We ran r2SCAN+rVV10 on YbAu4 (I4/m, tetragonal) and found that its density is 17.13 g/cm^3, its energy relative to competing phases is -6 meV/atom and its DOS at E_F is 0.98 per eV per atom.
We ran a search for surface states (r2SCAN) on Cu2CdSnTe3S (Cm, monoclinic) (face: (2 2 1)) (remark: a narrow gap among heavy atoms, without spin-orbit coupling) and found that its calculated combined extension of occupied and unoccupied surface states into the gap is 0.00 eV, its calculated in-gap extent of occupied surface states above the bulk VBM is 0.00 eV and its calculated band gap narrowing due to unoccupied surface states is 0.00 eV.
When K2Ag2GeSe4 (Fddd, orthorhombic) is calculated with DFT (r2SCAN), the r2SCAN high-frequency relative permittivity is 5.62.
We ran DFT (r2SCAN) on Sc2RhIn (P4/mmm, tetragonal) and found that its volume per atom is 20 A^3/atom.
When CdSO4 (Cmcm) is calculated with the study of doping limits (r2SCAN, against HSE06's band edges), the n-type doping limit below the CBM is 0.75 eV and the p-type doping limit relative to the valence band maximum is 0.81 eV.
When Pr2NiO4 (I4/mmm) is calculated with r2SCAN+U (remark: 4f moments left out), the net spin moment is 0.0 μ_B/atom.
We ran DFT (r2SCAN) on V3Ru4Si(10-11) (R-3m, rhombohedral) and found that its work function φ is 4.3 eV.
When CuAu3 (Pm-3m) is calculated with DFT (r2SCAN), the shear modulus is 29 GPa and the modulus of elasticity is 81 GPa.
We ran DFT (r2SCAN) on Ge5Se4S (C2/m, monoclinic) and found that its B_0 is 63 GPa.
When cubic antiperovskite Ca3AuN is calculated with r2SCAN+rVV10, the E_form is -0.9 eV per atom.
When a nitrogen interstitial (N_i) in β-strontium aluminate (P6_3, hexagonal) is calculated with DFT (r2SCAN), the change in total magnetic moment of the cell on adding one N atom is 1 μB.
We ran DFT (r2SCAN) on Sr3AlSb3 (Cmce) and found that its shear modulus is 21 GPa and its modulus of elasticity is 52 GPa.
When CdZn2S3 (Cc) is calculated with a hybrid's calculation of manganese's light (HSE06 ΔSCF on r2SCAN+U's structure, scaled to measurement), the Mn²⁺ photoluminescence (PL) energy is 2.144 eV.
When VCuAl2(111) (P4/mmm, tetragonal) is calculated with r2SCAN+rVV10, the work function φ is 4.6 eV.
We ran DFT (r2SCAN) on Ti3Tc2Pd (P4/mmm, tetragonal) and found that its B_0 is 195 GPa.
When ScAl2B6 (P6/mmm, hexagonal) is calculated with r2SCAN+rVV10, the density is 3.40 g/cm^3, the energy relative to competing phases is 33 meV/atom, the crystal binding energy relative to isolated atoms is 5.86 eV per atom and the DOS at E_F is 0.16 per eV per atom.